Calculated properties

tetragonal Ag8Mg16InGa7Te32 (I-42m, tetragonal) by HSEsol -> formation energy -0.68 eV/atom
cubic MgCd3S4 (P-43m, cubic) by r²SCAN+rVV10 -> formation energy -1.00 eV/atom
KTaO3 (Pm-3m) by LDA -> formation energy -3.02 eV/atom [experiment: formation enthalpy -1408 kJ/mol (perovskite, powder, calorimetry)]
Sr5Sn3 (I4/mcm) by r2SCAN -> formation energy -0.76 eV/atom
orthorhombic LiBaSb (Pnma, orthorhombic) by r2SCAN -> formation energy -1.14 eV/atom
triclinic Hg3Cd8TcTe12 (P1, triclinic) by r²SCAN+rVV10 -> formation energy -0.31 eV/atom
tetragonal CaRu2P2 (I4/mmm, tetragonal) by r2SCAN -> formation energy -1.03 eV/atom
triclinic MnAu3(BrO3)6 (P-1, triclinic) by r2SCAN -> formation energy 0.10 eV/atom
monoclinic Ba2O(SeO4) (P21/c, monoclinic) by PBEsol -> formation energy -1.99 eV/atom
rhombohedral Ta5Ni8 (R-3m, rhombohedral) by r2SCAN -> formation energy -0.22 eV/atom
anti-CdI2-type Ti2O by PBEsol -> formation energy -1.91 eV/atom
KOs2O6 (P-1) by r²SCAN+rVV10 -> formation energy -1.37 eV/atom
orthorhombic SrPd6Cu6 (Immm, orthorhombic) by r2SCAN -> formation energy -0.23 eV/atom
rhombohedral TcCo2Al4 (R-3m, rhombohedral) by r2SCAN -> formation energy -0.35 eV/atom
orthorhombic CaLaGa2 (Amm2, orthorhombic) by r2SCAN -> formation energy -0.62 eV/atom
HfAl2Ge (I4/mmm) by r²SCAN+rVV10 -> formation energy -0.40 eV/atom
rhombohedral Pd23SnSb12Te12 (R3, rhombohedral) by r2SCAN -> formation energy -0.37 eV/atom
monoclinic In3AsSe3 (Cm, monoclinic) by r²SCAN+rVV10 -> formation energy -0.57 eV/atom
orthorhombic LaNiB3O7 (Cmme, orthorhombic) by r²SCAN+U -> formation energy -2.79 eV/atom
Tm4AsS3 (Cmmm) by r²SCAN+rVV10 -> formation energy -2.15 eV/atom
tetragonal Ta5Ga2Ge (I4/mcm, tetragonal) by r2SCAN -> formation energy -0.34 eV/atom
hexagonal ZnMoN2 (P63mc, hexagonal) by r2SCAN -> formation energy -0.42 eV/atom
trigonal ScHf2N3 (P-3m1, trigonal) by r²SCAN+rVV10 -> formation energy -2.12 eV/atom
monoclinic Sc6Se2S3 (C2/m, monoclinic) by r2SCAN -> formation energy -1.80 eV/atom
triclinic ScWN2 (P-1, triclinic) by r²SCAN+rVV10 -> formation energy -1.35 eV/atom
Ba7MnNb4V4O24 (C2) by HSE06 -> formation energy -2.90 eV/atom
tetragonal Ga2SiTe (I-42d, tetragonal) by r²SCAN+rVV10 -> formation energy -0.18 eV/atom
orthorhombic MgVO3 (Pnma, orthorhombic) by r²SCAN+U -> formation energy -2.67 eV/atom
orthorhombic Hf2ZrIrN (Cmcm, orthorhombic) by r2SCAN -> formation energy -1.31 eV/atom
monoclinic Ti10O13 (C2/m, monoclinic) by PBEsol -> formation energy -2.88 eV/atom
cubic MgSc6S8 (Fm-3m, cubic) by r2SCAN -> formation energy -2.12 eV/atom
orthorhombic Li7Ag24 (Amm2, orthorhombic), non-spin-polarized by r2SCAN -> formation energy -0.08 eV/atom